Calculated properties

| crystal | space group | system | method | result | observed |
|---|---|---|---|---|---|
| In₃AlGaPAs₄ | C2 | -4.5% biaxial strain in the (100) plane, other dimensions held | HSE06 hybrid DFT | calculated E_g^dir 1.648 eV; total energy per atom referenced to zero strain 59.13 meV/atom; average in-plane stress (σ_xx + σ_yy)/2 (tensile > 0) -8.576 GPa | - |
| SrHfSe₃ | I4/mcm | - | DD-RSH-CAM | calculated E_g^dir 1.595 eV | - |
| beta-CuGaO₂ | - | - | HSE06 hybrid DFT | calculated E_g^dir 1.083 eV | band gap = 1.47 eV (powder, diffuse reflectance absorption edge) |
| anatase TiO₂ | I4₁/amd | -2% biaxial strain in the (001) plane | WC | calculated E_g^dir 2.583 eV | unstrained TiO2 (anatase, I41/amd): smallest direct gap = 3.5 eV |